trigonal Pb2SbI (space group P3m1); PBEsol; mean atomic volume: 39.5 Å³ per atom
half-Heusler TiPtGe (space group F-43m), +1.6% biaxial strain in the (001) plane; PBE+SOC; reciprocal of the direction-averaged inverse hole effective mass: 0.653 m_e
vacancy-ordered double perovskite rubidium hexachlorostannate (space group Fm-3m); PBEsol; a-axis length: 10.10 Å; mass per unit volume: 3.236 g/cm³; average nearest-neighbor distance: 2.696 Å; distance from chlorine to the closest atom in its first coordination shell: 2.445 Å; first-shell Cl bond distance (max.): 2.445 Å [lab value: a = 10.12 Å (K2PtCl6 type (J11))]
Mg3Al2O6 (space group R3m), at 4 GPa; r²SCAN; theoretical band-gap energy: 4.57 eV
hexagonal ordered W0.25Mo0.75Se2 (space group P-6m2), (0001) plane strained biaxially by +1%; GFN1-xTB (tight binding) (remark: doubtful: it relaxed to a cell whose proportions differ from the given one's by over 8%); mean atomic volume: 20.1 Å³ per atom
HfSiC2 (space group R3m), -2% biaxial strain in the (0001) plane; PBEsol; mean atomic volume: 12.6 Å³ per atom
tetragonal ordered GaP0.5As0.5 (space group P-4m2), (100) plane strained biaxially by +1%, remaining dimensions unchanged; PW91; theoretical band-gap energy: 0.52 eV [lab value: unstrained GaP0.5As0.5 (alloy, F-43m): band gap = 2.05 eV]
Ga4PAs3 (space group P3m1), at 4.5 GPa; PET-OMat-S (machine-learned potential); mean atomic volume: 21.7 Å³ per atom
orthorhombic PtAuRuAl (space group Pmmm), at p = 9 GPa; MACE-MPA-0 (machine-learned potential); mean atomic volume: 14.6 Å³ per atom
trigonal ordered Mg0.25Zn0.75S (space group P3m1); PBEsol; theoretical band-gap energy: 2.25 eV [lab value: Mg0.25Zn0.75S (alloy, P63mc): band gap = 3.95 eV (film, 300 K, optical transmission)]
orthorhombic Si2GeO6 (space group C222), at p = 10 GPa; PBEsol; first-shell O bond distance (max.): 1.712 Å; ΔV/V_0: -8.035 %
rhombohedral ordered LiTa0.5Nb0.5O3 (space group R3), (0001) plane strained biaxially by +3%, remaining dimensions unchanged; PET-MAD-S 1.6 (machine-learned potential); strain energy per atom: 19.89 meV per atom; mean in-plane normal stress in the tension-positive convention: 9.157 GPa
cubic VRuSi (space group F-43m); PBEsol; mean atomic volume: 15.1 Å³ per atom
trigonal ordered Ta0.5Nb0.5C (space group P3m1); PET-OMat-S (machine-learned potential); mean atomic volume: 11.3 Å³ per atom
orthorhombic CdHgZnSe3 (space group Imm2), ε_[100] = -1.5%, uniaxial; PBEsol; mean atomic volume: 26.2 Å³ per atom
delta′-niobium mononitride (space group P6_3/mmc); PET-MAD-S 1.6 (machine-learned potential); mean atomic volume: 10.7 Å³ per atom [lab value: volume = 10.55 Å³/atom (diffraction)]
monoclinic Ba3Cu2As4 (space group C2/m); PBE+SOC; density of electronic states g(E) within roughly 0.2 eV on either side of the Fermi level: 0.549 states/eV per atom
orthorhombic WRu3O8 (space group Pmmm); LDA; ΔH_f: -1.72 eV per atom
BaO2 (space group Pnma), at 4.5 GPa; r²SCAN; a-axis length: 8.431 Å; b lattice parameter: 5.278 Å; cell length c: 4.242 Å; mass per unit volume: 5.958 g/cm³; average nearest-neighbor distance: 1.799 Å; distance from oxygen to the closest atom in its first coordination shell: 1.461 Å [lab value: BaO2 (tetragonal, I4/mmm) at ambient pressure: density = 5.43 g/cm³]
monoclinic ordered Sb2S1.5Se1.5 (space group Pm), ε_[010] = -0.5%, uniaxial; LDA; effective mass of electrons: 0.38 m_e
rocksalt tantalum monocarbide (space group Fm-3m); r2SCAN+rVV10; mean atomic volume: 11.1 Å³ per atom [lab value: volume = 11.04 Å³/atom (diffraction)]
zinc-blende AlP (space group F-43m), on the lattice of GaP; LDA; theoretical E_g^dir: 3.429 eV [lab value: unstrained AlP (zincblende, F-43m): smallest direct gap = 3.62 eV (298 K)]
monoclinic ordered Hf0.5Zr0.25Ti0.25N (space group Cm), (010) plane strained biaxially by -3%; PBEsol; first-shell Hf bond distance (max.): 2.229 Å; (010) out-of-plane strain: 2.256 %
orthorhombic SrCaPI (space group Pmm2), at p = 4.5 GPa; PBEsol; mean atomic volume: 35.6 Å³ per atom
wurtzite aluminum nitride, +2.25% [0001]/[1-100] shear strain; PBEsol; average nearest-neighbor distance: 1.888 Å; distance from nitrogen to the closest atom in its first coordination shell: 1.887 Å; first-shell N bond distance (max.): 1.904 Å
In3P2As (space group Imm2); PET-MAD-S 1.6 (machine-learned potential); mean atomic volume: 26.6 Å³ per atom
tetragonal IrCu2 (space group I4/mmm), (110) plane strained biaxially by -0.5%; PBEsol; mean atomic volume: 12.3 Å³ per atom
trigonal Hf3Ta3C4 (space group P3m1); PBE (remark: doubtful: it includes the strain energy of another functional's geometry); ΔH_f: -0.58 eV per atom
monoclinic BiTaCl8 (space group P2); PBE+D3(BJ); ΔH_f: -1.28 eV per atom
trigonal Ga2AlN3 (space group P3m1), P3m1 atomic arrangement with 33% mixed pairs; SCAN; theoretical E_g^dir: 3.006 eV [lab value: Ga2AlN3 (alloy, P63mc): band gap = 4.09 eV (film, photoluminescence peak)]
orthorhombic Ag2Ta2P3Cl3 (space group Amm2); MACE-MPA-0 (machine-learned potential); mean atomic volume: 19.5 Å³ per atom
tetragonal Sr2TiMnO6 (space group P4/mmm), ε_[100] = -1%, uniaxial; LDA (remark: not the ground state); cell length c: 7.584 Å; mass per unit volume: 5.668 g/cm³; average nearest-neighbor distance: 2.032 Å; distance from titanium to the closest atom in its first coordination shell: 1.889 Å; first-shell Ti bond distance (max.): 1.944 Å; mean transverse strain ε_trans: 0.239 %